Simulation summary

- LaNi2Si2 (space group P4/nmm, No. 129): DFT-HSE06 DOS within ~0.2 eV of EF 0.485 states/eV per atom
- CaLa2Zn (space group P4/mmm), neutral La vacancy, 32-atom cell, from the pure elements: DFT-r2SCAN defect formation enthalpy ΔHf 1.45 eV
- CoC4N2H4Cl2 (space group Cmmm), sheet, 2 layers: rVV10 total magnetic moment per atom 0.08 μB per atom
- W3RuIr2 (space group P4/mmm), (101) surface, 8.0 Å film: DFT-HSE06 (remark: doubtful: it includes the strain energy of another functional's geometry) E_surf 3.56 J/m^2
- D022 TiAl3, substitutional Ru impurity at the Al site (RuAl) (site 2 of 2), site fraction 1/27: PET-OMat-S (machine-learned potential) substitution energy E_sub 0.11 eV
- Ti3NbCo8Al4 (space group Pm-3m, No. 221): DFT-PBEsol DOS within ~0.4 eV of EF 0.604 states/eV per atom, near-EF spin polarization 34.86 %, largest local spin magnetic moment μ_spin 0.677 Bohr magnetons, MCA energy (positive for easy-axis anisotropy) 0.000 meV atom⁻¹, uniaxial magnetocrystalline anisotropy constant Ku (positive for easy axis) 0.000 MJ/m³, local orbital moment on the most magnetic species 0.017 Bohr magnetons
- (110)-oriented Ti3Se4 surface (space group C2/m, No. 12), 13.3 Å thick layer: HISS theoretical E_gap 0.00 eV [lab value: bulk Ti3Se4 (C2/m): band gap = 0 eV (metallic, no gap)]
- ScPt7 (space group Fm-3m, No. 225), neutral missing Pt atom (VPt) (next to 12 Pt), 32-site supercell: DFT-HSE06 DOS within ~0.4 eV of EF 0.756 states/eV per atom
- CaNb11Au4 (space group C2), middle pair: DFT-PBEsol DOS within ~0.4 eV of EF 1.001 states/eV per atom, E(pair) − E(isolated defects) -0.151 eV
- FeCo2PdNi4 (space group P-4m2, No. 115), neutral Fe-on-Pd antisite defect (FePd), 32-site supercell: BEEF-vdW DOS within ~0.4 eV of EF 1.084 states/eV per atom, near-EF spin polarization -67.55 %, total spin moment ms of the cell 38 Bohr magnetons, largest local spin magnetic moment μ_spin 2.779 Bohr magnetons
- (100)-oriented AgIn2AsSe2 surface (space group I-4m2, No. 119), 10.7 Å thick layer: GAM E_surf 0.36 J/m^2
- B2 NiAl, substitutional Ta impurity at the Ni site (TaNi), site fraction 1/16: MS-PBEl DOS within ~0.4 eV of EF 0.518 states/eV per atom
- WAlO4 (space group C2/m): r2SCAN0 theoretical maximum gap around the Fermi energy 3.335 eV, theoretical energy gap between occupied and unoccupied states 3.335 eV
- Rh8Sn (space group I4/mmm, No. 139): DFT-r2SCAN DOS within ~0.2 eV of EF 1.525 states/eV per atom
- Y2CN2O2 (space group P-3m1), (11-20) surface, 7.4 Å film: DFT-r2SCAN E_surf 1.09 J/m^2
- In (space group I4/mmm), Li substituting for In, 1 in 32: DFT-r2SCAN substitution energy E_sub -0.58 eV
- CsGdZnTe3 (space group Cmcm, No. 63): DFT-HSE06 theoretical maximum gap around the Fermi energy 1.967 eV, theoretical energy gap between occupied and unoccupied states 1.967 eV, largest local spin magnetic moment μ_spin 7.066 Bohr magnetons [lab value: optical gap = 2.13 eV (at an unstated temperature, by optical absorption, on a single crystal)]
- (110)-oriented RaPo surface (space group Fm-3m, No. 225), 12.9 Å thick layer: HSE12 E_vac − E_CBM 2.52 eV
- Cs3RbBr4F4 (space group Amm2, No. 38): DFT-HSE06 GH 6.42 GPa, VRH Young's modulus 17.09 GPa, enthalpy of mixing ΔH_mix from the I4/mmm end members RbBrF and CsBrF 4.101 meV atom⁻¹, polycrystalline Poisson's ratio ν (Hill average) 0.332, longitudinal wave speed cL in a polycrystal 2.540 km s⁻¹, vt (polycrystal) 1.275 km s⁻¹
- (001)-oriented Ba2PbF6 surface (space group Immm, No. 71), 6.4 Å thick layer: r2SCAN+rVV10 ionization energy 5.32 eV
- PdAg3 (space group P63/mmc), neutral Pd-on-Ag antisite, 24-atom cell: DFT-r2SCAN (remark: doubtful) DOS within ~0.4 eV of EF 0.296 states/eV per atom
- Mn2Rh3Sb (space group P-3m1, No. 164): DFT-PBEsol DOS within ~0.4 eV of EF 0.600 states/eV per atom, near-EF spin polarization -8.29 %, largest local spin magnetic moment μ_spin 3.810 Bohr magnetons
- LaY4Al5 (space group P4/mmm, No. 123): DFT-PBEsol DOS within ~0.4 eV of EF 0.452 states/eV per atom
- Ti4Ni3PtGe4 (space group P-43m, No. 215): HISS theoretical E_gap 0.44 eV